DFT results

According to PBEsol, MoTa2V3C3 in P3m1 has an electron-phonon resistivity at 300 K of 23.8 uOhm cm. At the HSE06 level, 4H-ZnS in P63mc (+2% uniaxial strain along [11-20]) shows a theoretical energy gap of 3.35 eV. In experiments on unstrained ZnS (4H, P63mc), the band gap is 3.85 eV. At the PBEsol level, GeLiNiSc in #216 shows a hole effective mass mh* harmonically averaged over directions of 0.387 mₑ, a shear modulus (VRH average) of 74.99 GPa, an E_VRH of 183.7 GPa, a stiffness matrix element C11 of 182.5 GPa and a stiffness matrix element C12 of 75.71 GPa. According to HSE06, BaCdPdSc in #160 has a DOS near EF (about ±0.2 eV) of 0.828 states/eV per atom, an average electron speed at the Fermi level of 3.474 10⁵ m/s, a shear modulus (VRH average) of 12.81 GPa, an E_VRH of 34.21 GPa, a stiffness matrix element C11 of 69.83 GPa and a stiffness matrix element C12 of 41.39 GPa. At the r2SCAN level, Ac3LuO4Se2 in Cm shows a mean Ac–neighbor distance (4 nearest neighbors) of 2.521 Å and a mean Lu–neighbor distance (4 nearest neighbors) of 2.277 Å. At the r2SCAN0 level, Ga3AlAs3Sb in Amm2 (remark: doubtful: differences from other cells or methods may come from unequal k-meshes, smearings or other settings) shows a theoretical energy gap of 1.90 eV. According to r2SCAN+SOC, Sc2Se3 in #15 (remark: doubtful: it includes the strain energy of another functional's geometry) has a ΔHf of -1.95 eV atom⁻¹. According to r2SCAN+D3(BJ), akimotoite (MgO3Si) (remark: doubtful: two programs disagree under rev-vdW-DF2) has a κL along the c axis at room temperature of 23.48 W m⁻¹ K⁻¹. In the lab, MgO3Si (enstatite, Pbca) shows a thermal conductivity of 4.47 W/(m K) (293 K). According to HSE06, CuRbS in #194 has an elastic Debye temperature θD of 284.4 K. According to PBEsol, AlCu2Ti in #194 has a stiffness matrix element C33 of 280.8 GPa, a stiffness matrix element C44 of 69.82 GPa, a ν (Hill average) of 0.268, a polycrystalline longitudinal sound velocity of 6.388 km/s, an isotropic aggregate VS of 3.598 km/s and an elastic Debye temperature θD of 498.1 K. At the PBEsol level, alpha-Ge3N4 (biaxially strained by +2.4% in the (11-20) plane) shows a lowest optical phonon frequency at Γ (imaginary shown as negative) of 114.5 cm-1, a mean clamped-ion dielectric constant of 5.375 and a n∞ (orientational average) of 2.318. In experiments on unstrained Ge3N4 (Fd-3m), the refractive index is 2.4 (Brillouin scattering combined with laser ultrasonics). According to r2SCAN, OsSi2 in #225 (using the FeSi2 cell parameters) has a ⟨dNN⟩ of 2.314 Å and an Os-site bond length averaged over the 8 nearest neighbours of 2.314 Å. According to BEEF-vdW, CN3V4 in #10 has a V/N of 8.7 A^3/atom. At the LDA level, ordered ZnS0.25Se0.75 in #121 (uniaxial strain ε = -1% along [001]) shows a theoretical minimum direct band gap of 1.545 eV. At the HISS level, Bi2K2SnZn in #156 shows a lowest optical phonon frequency at Γ (imaginary shown as negative) of 13.09 cm-1. According to MACE-MPA-0 (machine-learned potential), AgPd2Zr in #139 has a shear modulus (VRH average) of 58.13 GPa, an E_VRH of 154.7 GPa, a stiffness matrix element C11 of 197.0 GPa, a stiffness matrix element C12 of 112.7 GPa, a stiffness matrix element C13 of 133.5 GPa and a stiffness matrix element C33 of 221.6 GPa.